Crystal, Space group, System, Theory, Volume per atom [Å3/atom], expt.
Sr₂LaGaS₅, P1̄, -, r2SCAN, 25.7, -
AlSiTe₃, P3̄1m, -, r2SCAN, 30.6, -
SrSn₂As₂, R3̄m, -, r2SCAN+rVV10, 27.5, volume = 27.27 Å³/atom (diffraction)
AgMg₂NiFe₂O₄(BO₃)₂, Pbam, -, r2SCAN+U, 9.9, -
Zr₂SiN₄, P2₁2₁2₁, -, r2SCAN, 12.2, -
Cu₄VSe₄, P4̄3m, -, r2SCAN, 19.3, -
NH₄Mo₂F₁₃, C2, -, r2SCAN+rVV10, 11.1, -
Co₂GeO₅, Pnma, -, r2SCAN+U, 11.2, -
potassium ferrite, Pbca, -, r2SCAN+U, 15.6, volume = 15.55 Å³/atom (diffraction)
Na₃AlOs₂Si₂O₁₂, I4₁/acd, -, r2SCAN, 11.0, -
Ca₂Pd(PO₄)₂, C2/m, -, r2SCAN, 13.2, -
LaYSiS₅, Pmc2₁, -, r2SCAN+rVV10, 20.0, -
YBiSnO₆, P1̄, -, r2SCAN+rVV10, 12.7, -
YAuF₆, C2, -, r2SCAN, 13.7, -
silver orthovanadate, I4̄3d, treated as non-magnetic, r2SCAN, 18.4, "Ag3VO4 (C2/c): volume = 14.55 Å³/atom (153 K, diffraction)"
Ta₂MoN₅, C2, -, r2SCAN, 12.0, -
Zr₄Mn₇Be, P3̄m1, -, r2SCAN, 16.2, -
MnPdAl, P63/mmc, -, r2SCAN, 14.8, -
AgPdF3, R-3c, -, r2SCAN, 13.9, -
ZnPdScF₇, P1̄, -, r2SCAN+rVV10, 12.6, -
ZnAl₂SnO₆, P1̄, -, r2SCAN+rVV10, 10.9, -
Zn2MoO5, C2, -, r2SCAN, 12.1, -
SrCaAgF₅, P4/nmm, -, r2SCAN, 14.4, -
Sn₂OS₃, P6₃mc, -, r2SCAN+rVV10, 20.0, -